Simulation summary

Formula	Symmetry	System	Functional	Remark	Result	measured
NiAl	R-3m	+0.8% (0001) biaxial strain	PET-OMat-S (machine-learned potential)	-	E_strained − E_unstrained 1.174 meV atom⁻¹; mean in-plane normal stress in the tension-positive convention 1.845 GPa	-
MgZn3O4	P3m1	+4.5% [0001] uniaxial strain, lateral dimensions fixed	PET-OMAD-S (machine-learned potential)	-	E_strained − E_unstrained 14.63 meV atom⁻¹; applied uniaxial stress (σ > 0 for tension) 8.657 GPa	-
2H-AgInO2	P63/mmc	-	PET-OMAD-S+D3(BJ) (machine-learned potential)	-	V/N 14 Å³/atom	AgInO2 (R-3m): volume 14.63 Å³/atom (diffraction)
Co5Cu	P-6m2	-1.5% (0001) biaxial strain	GGA-PBE	-	density of states within about 0.2 eV of the Fermi energy 0.880 states/eV per atom; spin polarization near the Fermi level -63.65 %; max. atomic spin moment m_s 1.598 μB; E_strained − E_unstrained 7.090 meV atom⁻¹; mean in-plane normal stress in the tension-positive convention -7.007 GPa	-
TiWC2	R-3m	-	LDA	-	density of states within about 0.2 eV of the Fermi energy 0.355 states/eV per atom	-
Ba3TaTi2O9	P4/mmm	-1.5% uniaxial strain along [100]	GGA-PBE	-	density of states within about 0.4 eV of the Fermi energy 0.188 states/eV per atom; max. atomic spin moment m_s 0.216 μB; E_strained − E_unstrained 2.600 meV atom⁻¹; applied uniaxial stress (σ > 0 for tension) -4.015 GPa	-
AgCuGa	I4mm	-	PET-OMAD-S (machine-learned potential)	-	elastic modulus C11 105.4 GPa; elastic modulus C12 112.1 GPa; elastic modulus C13 98.04 GPa; elastic modulus C33 133.3 GPa; elastic modulus C44 47.56 GPa	-
HfMoP	P-62m	-	optB88-vdW	-	calculated bandgap energy 0.0 eV	-
NiAg	P-6m2	-	GGA-PBE	-	total density of states (TDOS) at E_F 0.990 states/eV per atom; Fermi velocity averaged over the Fermi surface 3.090 10⁵ m/s	-
CsScF4	I-4m2	-	LDA	-	lowest zone-center optical phonon frequency (negative if imaginary) -115.7 cm^-1	-
InAlO3	P63/mmc	-	GGA-PBE	-	V/N 11 Å³/atom	-
YVN2Br2	R3m	at a pressure of 1 GPa	PET-OMAD-S+D3(BJ) (machine-learned potential)	-	V/N 17 Å³/atom	-
Pb3Zr2O7	I4/mmm	at a pressure of 3 GPa	GGA-PBEsol	-	V/N 15 Å³/atom	-
HfSiO4	Cmmm	at a pressure of 3 GPa	GGA-PBEsol	-	unit-cell parameter a 6.296 Å; unit-cell parameter b 6.466 Å; unit-cell parameter c 2.932 Å; D_calc 7.528 g/cm^3; mean NN distance 1.837 Å	HfSiO4 (tetragonal, I41/amd) at ambient pressure: density 7 g/cm³ (298 K)
GaAl2B2N5	R3m	[0001] axis strained uniaxially by -1.2%	r²SCAN	-	calculated bandgap energy 3.5 eV	-
SnIn	C2/m	in the AgIn lattice	WC	doubtful	Fermi velocity averaged over the Fermi surface 14.62 10⁵ m/s	-
HfCrFe2	P4/mmm	[001] axis strained uniaxially by -1.2%	GGA-PBEsol	-	unit-cell parameter a 2.811 Å; unit-cell parameter c 6.387 Å; D_calc 11.26 g/cm^3; mean NN distance 2.466 Å; minimum first-shell distance around Hf 2.750 Å; d_max from Hf to its first coordination shell 2.811 Å	-
Hf2NS	P4/mmm	-	PET-OMAD-S (machine-learned potential)	-	lowest zone-center optical phonon frequency (negative if imaginary) -58.38 cm^-1	-
HfZr2TiO8	P-4m2	-	GGA-PBEsol	-	V/N 11 Å³/atom	-
Ba4InNbO8	C2/m	at 6 GPa	r²SCAN	doubtful	hole effective mass m_h* harmonically averaged over directions 1.620 mₑ	-
Cs2BrI	P4/mmm	-	GGA-PBE	-	formation energy -1.8 eV/atom	-
Hf2Zr3Ti3N8	P2/m	-3% (001) biaxial strain	SevenNet-l3i5 (machine-learned potential)	-	E_strained − E_unstrained 36.65 meV atom⁻¹; mean in-plane normal stress in the tension-positive convention -18.98 GPa	-
ZnSnO2	-	2D form	GGA-PBE	-	mean 2D Young's modulus 23.64 N/m	-
ZrTiGeSi3	C2	-1% biaxial strain in the (001) plane	GGA-PBE	-	d_max from Ti to its first coordination shell 3.329 Å; strain perpendicular to the (001) plane 0.315 %	-
CdAs	Pbca	-	r²SCAN	-	formation energy -0.2 eV/atom	-
FeNi2Cu	R3m	-	GGA-PBEsol	-	V/N 11 Å³/atom	-
AgCu2Pb	F-43m	-	LDA	-	density of states within about 0.2 eV of the Fermi energy 0.210 states/eV per atom; Fermi velocity averaged over the Fermi surface 11.58 10⁵ m/s	-
WMo2ReS8	Pmm2	-	r²SCAN+D3(BJ)	-	V/N 18 Å³/atom	-
BiNiTiO5	P-1	-	PBE+U	-	total magnetic moment per atom 0.1 μB/atom	-
NbRu2Ti	Fm-3m	-	GGA-PBE	-	V/N 15 Å³/atom	-
RbH8InN4	P4/n	-0.75% (001) biaxial strain	GGA-PBEsol	-	E_strained − E_unstrained 0.160 meV atom⁻¹; mean in-plane normal stress in the tension-positive convention -0.068 GPa	-
Fe7Ru	Im-3m	-	SevenNet-l3i5 (machine-learned potential)	-	G_VRH 57.32 GPa; Hill Young's modulus E_H 151.0 GPa; elastic modulus C11 163.6 GPa; elastic modulus C12 124.8 GPa; elastic modulus C44 113.7 GPa	-